MS0 predicts that L21 HoAg₂In has a density of states within about 0.4 eV of the Fermi energy of 1.374 states/eV per atom, a near-E_F spin polarization of -70.35 % and a largest local magnetic moment (spin contribution) of 3.503 μ_B. HSE06 predicts that orthorhombic ordered Hf₀.₅Zr₀.₅N(100) surface (Pmmn, no. 59) (14.1 Å thick layer) has a density of states within about 0.2 eV of the Fermi energy of 0.272 states/eV per atom. r2SCAN predicts that the (101) surface of Y5PtZn4 (P4/mmm) (13.8 Å film) has a work function φ of 3.4 eV. PBEsol gives Ca2Bi3 (C2/m) an E_form of -0.7 eV/atom. r2SCAN predicts that a zinc atom occupying a gold lattice site in tetragonal Ag1 Au2 In2 Sn1 (P4̄m2, no. 115) (1/8 substitution) has a density of states within about 0.4 eV of the Fermi energy of 0.339 states/eV per atom. PBEsol gives Hg substituting for Ga (site 2 of 2) in Ga3BP4 (P-4m2) (1 in 12) a substitution energy of 1.7 eV. PET-OMat-S (machine-learned potential) predicts that tetragonal Co1 Cr1 Ni2 (P4/mmm, no. 123) has an average volume per atom of 11 A^3/atom. PBEsol predicts that trigonal Co1 Ir2 Ru3 (P3̄m1, no. 164) has a theoretical band-gap energy of 0.0 eV. r2SCAN predicts that rhombohedral Al1 Co2 Fe2 (R3̄m, no. 166) has a magnetization M of 1.6 μ_B/atom. r2SCAN gives monoclinic Ti4 W1(010) surface (P2₁/m, no. 11) (9.1 Å thick layer) a surface energy per unit area of 2.1 J/m^2. vdW-DF-cx gives orthorhombic Ge1 Ni2 Si1 Ti2(010) surface (Pmc2₁, no. 26) (21.1 Å thick layer) (remark: doubtful: it includes the strain energy of another functional's geometry) a surface energy per unit area of 2.7 J/m^2. PBEsol predicts that Au substituting for Ag (next to 6 Ag and 6 Co) in Co5Ag2Cu (P3m1) (12.5% Au) has a density of states within about 0.4 eV of the Fermi energy of 0.878 states/eV per atom, a near-E_F spin polarization of -60.54 %, a net magnetic moment of the simulation cell (spin only) of 32.85 μ_B and a largest local magnetic moment (spin contribution) of 1.761 μ_B. r2SCAN+rVV10 gives Ti substituting for Cr in Zr2Cr3Si (P63/mmc) (1 in 18) a substitution energy of 0.2 eV. HSE06 predicts that a neutral Co interstitial in SrCoAsO6 (P312) (27-atom cell, from the pure elements) has an E_form of -6.6 eV. PBEsol predicts that HfZrTi2Mn2Ru2 (P-4m2) has an enthalpy of mixing ΔH_mix from the F4̄3m end members ZrTiMnRu and HfTiMnRu of 0.243 meV/atom. rMS-RPBEl predicts that cubic B2 Cu5 Pd5 (F4̄3m, no. 216) has a density of states within about 0.4 eV of the Fermi energy of 0.316 states/eV per atom. PBEsol gives YCo3 (C2/m) a density of states within about 0.4 eV of the Fermi energy of 1.334 states/eV per atom, a near-E_F spin polarization of -55.36 % and a largest local magnetic moment (spin contribution) of 1.440 μ_B. Experiment gives YCo3 (R-3m) an ordered moment of 0.8 μB (single crystal, for Co, polarised neutron diffraction). BLYP gives a (010) film of C5 Ti3 V2 (with a thickness of about 8 Å) a work function φ of 3.7 eV. PBEsol gives a neutral Na-on-Sn antisite (3-fold site) in KNaSn2Cl6 (R3) (30-atom cell) a mean radial displacement of the defect's first coordination shell (positive outward) of 0.139 Å and a maximum displacement of a host atom from its unrelaxed position of 0.490 Å. PBEsol gives Cs2CuAgCrTe4 (Cm) a magnetization M of 0.3 μ_B/atom. LDA predicts that Mg4Zn3 (R-3) has a density of states within about 0.4 eV of the Fermi energy of 0.317 states/eV per atom. PBEsol gives trigonal Nb4 O15 Sr5 (P3̄m1, no. 164) a theoretical band-gap energy of 2.6 eV. As measured, Nb4 O15 Sr5 (P-3c1) has an optical gap of 4.04 eV (at an unstated temperature, from the onset of diffuse reflectance, on a powder). SOGGA gives orthorhombic Ag1 Bi1 In1(100) surface (Immm, no. 71) (6.2 Å thick layer) (remark: doubtful: it includes the strain energy of another functional's geometry) a surface energy per unit area of 0.7 J/m^2. WC predicts that orthorhombic Ni1 Pd1 Ti2 (Cmmm, no. 65) has a density of states within about 0.4 eV of the Fermi energy of 1.254 states/eV per atom.